compound & symmetry & method & volume [Å³ per atom] & experiment \\
\hline
Cs3AsO4 & I-42m & PBE & 25.5 & Cs3AsO4 (Pnma): volume 23.30 Å³/atom (diffraction) \\
Y3Cu2Ge2O4 & #139 & r2SCAN+rVV10 & 15.2 & - \\